First-principles data

orthorhombic Co1 Ni3 Si4 Yb2 (C222) by HSEsol -> calculated bandgap 0.00 eV
monoclinic Al1 N6 Sc4 Y1 (C2/m) by rev-vdW-DF2 (remark: doubtful: the cell's symmetry or starting geometry may have kept it from a lower structure) -> calculated bandgap 0.23 eV
tetragonal Mo1 Ni2 Pt1 (I-4m2) by PBEsol+DMFT -> calculated bandgap 0.00 eV
tetragonal Al2 Ta3 (P4/mbm) by r2SCAN+SOC -> calculated bandgap 0.00 eV
monoclinic Ir1 P2(010) surface (P2_1/c), film thickness 14.5 Å by DFT-HSE06 -> calculated bandgap 0.29 eV [experiment: bulk Ir1 P2 (P21/c): optical gap = 1.1 eV (298 K)]
Hg4ZnS5 (I-4m2), (100) surface, 4.1 Å film by HSE12 -> calculated bandgap 2.53 eV
triclinic Pt1 Ru3 W2 (P1) by DFT-r2SCAN -> calculated bandgap 0.00 eV
tetragonal In1 Pt2 U2 (P4/mbm) by DFT (LDA) (remark: not the ground state) -> calculated bandgap 0.00 eV [experiment: band gap = 0 eV (U3Si2 type, a metal, no gap)]
orthorhombic Ir1 O4 Ru1(010) surface (Cmmm), film thickness 6.3 Å by DFT-PBEsol -> calculated bandgap 0.00 eV
monoclinic As3 Ga1 In3 N1(010) surface (Cm), film thickness 8.1 Å by HSE12s -> calculated bandgap 1.37 eV
HgZnTe2 (Pmn21), (100) surface, 6.6 Å film by DFT-HSE06 -> calculated bandgap 1.92 eV
Ti2NiP (P21/m) by N12 -> calculated bandgap 0.00 eV
tetragonal Ag1 Cu2 P1 Se4(100) surface (I-42m), film thickness 8.6 Å by DFT-r2SCAN -> calculated bandgap 0.94 eV
orthorhombic Cd2 Se3 Zn1(110) surface (Cmc2_1), film thickness 12.3 Å by HSE12 -> calculated bandgap 2.65 eV [experiment: bulk Cd2 Se3 Zn1 (alloy, P63mc): band gap = 1.99 eV (295 K, photoluminescence)]
Ni1 Rh5, (110)-cut slab, approx. thickness: 8 Å, orientation: {100} (parent cubic basis) by HISS -> calculated bandgap 0.00 eV
orthorhombic Mo1 Nb2 W2(110) surface (Fmm2), film thickness 6.5 Å by DFT-PBEsol -> calculated bandgap 0.00 eV